Formula  Symmetry  Case  lab value  Theory  Volume [Å³/atom]
MnFeV2O7  C2  -  -  SevenNet-l3i5 (machine-learned potential)  13
Al3PAsSb  Cm  -  -  DFT-PBE  25
Mn4Hf2Si5  Ibam  -  -  DFT-PBE  13
AgInAsCl  P3m1  biaxially strained by +1% in the (0001) plane  -  DFT-PBEsol  28
BaSrHf2O6  Pmm2  biaxially strained by +3% in the (100) plane  -  DFT-PBE  15
orthorhombic chromium monoboride  -  -1% uniaxial deformation along [010]  unstrained CrB (Cmcm): volume = 8.50 Å³/atom (diffraction)  DFT-r2SCAN  8
zinc oxide (ZnO)  P4/mmm  biaxially strained by -2% in the (001) plane  unstrained ZnO (P63mc): volume = 11.80 Å³/atom (diffraction)  DFT (LDA)  13
TiIrO4  Cmmm  +2% uniaxial deformation along [001]  -  MACE-MPA-0 (machine-learned potential)  11